Simulation summary

| Crystal | Symmetry | Case | Method | V/N [Å^3/atom] | measured |
|---|---|---|---|---|---|
| AlAs2In3P2 | Amm2 | Amm2 ordered phase, 42% dissimilar pairs | DFT-r2SCAN | 25.6 | - |
| CMo2P3Ru2 | P3m1 | - | PET-MAD-S 1.6 (machine-learned potential) | 13.1 | - |
| NiSe2Zn | R-3m | -2.4% equibiaxial strain in (0001) | DFT-PBEsol | 16.1 | - |
| CoBiTe | P2/m | - | DFT-PBE | 22.7 | - |
| Nb | Fm-3m | - | DFT (LDA) | 17.6 | Nb (Im-3m): volume 17.98 Å³/atom (diffraction) |
| hexagonal divanadium nitride | - | - | MACE-MPA-0 (machine-learned potential) | 10.6 | - |
| 2H-gallium phosphide | - | 1.5 GPa | r2SCAN+rVV10 | 19.7 | GaP (F-43m) at ambient pressure: volume 20.24 Å³/atom (diffraction) |
| Al2AsSb | P3m1 | - | PBE+D3 | 26.3 | - |
| HgIn | R-3m | +2.4% equibiaxial strain in (0001) | PET-OMAD-S (machine-learned potential) | 25.0 | unstrained HgIn (R-3m): volume 24.12 Å³/atom (diffraction) |
| CCrTe | Pmn2_1 | +1% equibiaxial strain in (010) | DFT-PBE | 15.6 | - |
| Ge2TiZr | Pmmn | - | DFT-PBE | 17.9 | - |
| HfN4Zr3 | C2/m | -2.4% uniaxial deformation along [100] | DFT-PBEsol | 11.6 | - |
| O6Si2Sn | C2 | -2.4% equibiaxial strain in (001) | DFT-PBE | 14.3 | - |
| BaCaO6Ti2 | P4/mmm | -1.5% equibiaxial strain in (001) | CHGNet 0.3.0+D3(BJ) (machine-learned potential) | 12.0 | - |
| AlCo8Ta3 | C2/m | 4.5 GPa | DFT-PBEsol | 11.6 | - |
| GeN8Si2Sn3 | Pm | -1.5% equibiaxial strain in (010) | PET-OMat-S+D3(BJ) (machine-learned potential) | 13.4 | - |
| Al4SbP3 | P-43m | +2% uniaxial strain along [001] | MACE-MPA-0+D3(BJ) (machine-learned potential) | 22.1 | - |
| C2TaV | P-6m2 | - | MS2 | 10.0 | - |
| Mg2GeSiO6 | Cc | +2.4% biaxial strain in the (010) plane | DFT-PBEsol | 10.9 | - |
| Co8Fe3Pd | P2/m | +1% equibiaxial strain in (010) | EAM (force field) | 11.7 | - |
| TiPt3SSe7 | Pm | at 1 GPa | r2SCAN+D3(BJ) | 20.7 | - |
| GeSe4Sn | P-3m1 | -1.2% uniaxial deformation along [0001] | rev-vdW-DF2 | 24.2 | - |
| CsCl-type lithium auride | Pm-3m | - | PET-MAD-S 1.6 (machine-learned potential) | 15.0 | - |
| AlBPSb | P3m1 | - | DFT (LDA) | 18.9 | - |